First-principles data

| Crystal | Space group | Case | Method | Remark | Result | lab value |
|---|---|---|---|---|---|---|
| NbRuAl2 | P4/mmm | - | rev-vdW-DF2 | - | lowest zone-center optical phonon frequency (negative if imaginary) 134.7 cm^-1 | - |
| coesite (SiO2) | C2/c | -0.5% (010) biaxial strain | DFT-r2SCAN | - | cell parameter a 7.112 angstrom; b 12.43 angstrom; unit cell dimension c 7.098 angstrom; ρ 2.925 g/cm3; mean nearest-neighbour (NN) spacing 1.609 angstrom; minimum first-shell coordination distance d_min of Si 1.598 angstrom | SiO2 (coesite, C2/c): a = 7.143, c = 12.36 Å (296 K, monoclinic setting with gamma = 120 deg, X-ray diffraction, on the paper's own axes); unstrained SiO2 (α tridymite, C2/c): density 2270 kg/m³ |
| InAl3P2Sb2 | P-4m2 | - | DFT (LDA) | - | lowest zone-center optical phonon frequency (negative if imaginary) 55.60 cm^-1 | - |
| PbHfO3 | R3m | -0.75% biaxial strain in the (0001) plane | WC | - | V/N 14.2 Å^3/atom | unstrained PbHfO3 (Pbam): volume 14.12 Å³/atom (diffraction) |
| NbPt2 | Immm | uniaxial strain ε = +3% along [010] | optB88-vdW | - | average DOS within approximately ±0.2 eV of the Fermi level 0.574 states/eV per atom; average band velocity magnitude at E_F 6.144 10⁵ m/s; E_strain 8.482 meV atom⁻¹; axial stress under uniaxial loading (tensile positive) 5.798 GPa | - |
| rock-salt InSe | - | uniaxial strain ε = +2% along [001] | DFT (LDA) | - | computed band gap E_g 0.00 eV | unstrained InSe (phase not stated): band gap 1.26 eV (direct) |
| YPtSb | F-43m | -1.5% uniaxial strain along [111] | DFT-PBEsol | - | E_strain 2.574 meV atom⁻¹; axial stress under uniaxial loading (tensile positive) -2.185 GPa | - |
| Ga6AsP3Sb2 | P1 | - | PET-MAD-S 1.6+D3(BJ) (machine-learned potential) | - | heat of formation -0.36 eV atom⁻¹ | - |
| Li2Ga2Se3Te | C2 | +2% (010) biaxial strain, out-of-plane dimension fixed | DFT-HSE06 | - | computed band gap E_g 2.81 eV | - |
| Cu10InSn | C2/m | -2.4% (010) biaxial strain | DFT-PBEsol | without LO-TO splitting | highest optical phonon frequency at Γ 256 cm^-1 | - |
| Ba2TiTaO6 | P4/mmm | on the lattice of Ba2AlTaO6 | DFT (LDA) | - | average DOS within approximately ±0.2 eV of the Fermi level 0.205 states/eV per atom | - |
| ordered Mg0.5Cd0.5S | R3m | - | DFT-r2SCAN | - | lowest zone-center optical phonon frequency (negative if imaginary) 61.03 cm^-1; κ_l,avg (300 K) 13.19 W/m·K; κ_lat ⊥ c at 300 K 14.98 W/m·K; c-axis κ_lat at 300 K 9.594 W/m·K; mean phonon thermal conductivity κ_ph at 300 K, excluding phonon-isotope scattering 13.73 W/m·K | - |
| TlBiS2 | R3m | - | DFT-HSE06 | - | V/N 27.7 Å^3/atom | TlBiS2 (R-3m): volume 26.59 Å³/atom (295 K, diffraction) |
| PdO2 | P6_3mc | +1% (0001) biaxial strain | r2SCAN+D3(BJ) | - | cell parameter a 3.087 angstrom; unit cell dimension c 8.300 angstrom; ρ 6.712 g/cm3; mean nearest-neighbour (NN) spacing 2.019 angstrom; minimum first-shell coordination distance d_min of Pd 2.019 angstrom; distance from palladium to the furthest atom in its first coordination sphere 2.019 angstrom | unstrained PdO2 (rutile, P42/mnm): density 7.44 g/cm³ (powder, pycnometric) |
| NiNbAl2 | P4/mmm | - | DFT-r2SCAN | without LO-TO splitting | highest optical phonon frequency at Γ 402 cm^-1 | - |
| ordered AgGe0.5Sn0.5 | P4/mmm | - | DFT (LDA) | - | computed band gap E_g 0.00 eV | - |
| Mg4Ag3In | P4/mmm | - | SCAN+rVV10 | - | V/N 18.3 Å^3/atom | - |
| CaIrB | P-6m2 | - | DFT (LDA) | - | lowest zone-center optical phonon frequency (negative if imaginary) 139.3 cm^-1 | - |
| Cu4TiTe4 | I-42m | - | DFT-PBEsol | - | Hill shear modulus 29.06 GPa; Hill-averaged Young's modulus 75.68 GPa; C11 89.67 GPa; C12 47.32 GPa; C13 50.40 GPa | - |
| HfMo5Ge2 | P-4m2 | - | MACE-MPA-0 (machine-learned potential) | - | bulk modulus K 251 GPa | - |
| Sn3As2Se5S | P1 | - | DFT-r2SCAN | - | bulk modulus K 27 GPa | - |
| CuNiSn4 | R-3m | - | DFT-r2SCAN | - | lowest zone-center optical phonon frequency (negative if imaginary) 67.63 cm^-1 | - |
| RaPtBr6 | R-3m | - | optB86b-vdW | - | hole conductivity effective mass (directional harmonic mean) 1.199 mₑ | - |
| Cs2H6GeO6 | R-3 | - | DFT-r2SCAN | - | V/N 12.7 Å^3/atom | - |
| Mn2Al | I4/mcm | - | DFT (LDA) | not the ground state; doubtful | computed band gap E_g 0.00 eV | - |
| CsRbCa2P2 | P4mm | - | DFT-PBEsol | - | V/N 32.8 Å^3/atom | - |
| Bi2O2S | Pnnm | uniaxial strain ε = +1% along [001] | DFT-r2SCAN | - | lowest zone-center optical phonon frequency (negative if imaginary) 14.46 cm^-1 | - |
| MoRh | P2/m | - | DFT-HSE06 | - | average DOS within approximately ±0.2 eV of the Fermi level 0.577 states/eV per atom | - |
| Cu3AuInSn | P3m1 | - | DFT-r2SCAN | - | average DOS within approximately ±0.2 eV of the Fermi level 0.316 states/eV per atom; direction-averaged ω_p 7.135 eV; free-carrier plasma energy in the ab plane 7.382 eV; free-carrier plasma energy in the c direction 6.611 eV; directionally averaged resistivity–mean free path product 10.48 10⁻¹⁶ Ω m²; ρ_0λ within the basal plane 9.856 10⁻¹⁶ Ω m² | - |
| Cd3HgTl4Cl4 | I-42m | +2.4% (001) biaxial strain | DFT-PBEsol | without LO-TO splitting | highest optical phonon frequency at Γ 112 cm^-1 | - |
| Zr4Ti4Si3Ge | I4mm | - | r2SCAN+D3(BJ) | - | average DOS within approximately ±0.4 eV of the Fermi level 0.765 states/eV per atom; ZrTiSi–ZrTiGe mixing energy (P4/nmm endmembers as reference) -0.021 meV atom⁻¹ | - |
| ReMn2Ga | Fm-3m | - | DFT-PBEsol | - | bulk modulus K 283 GPa | - |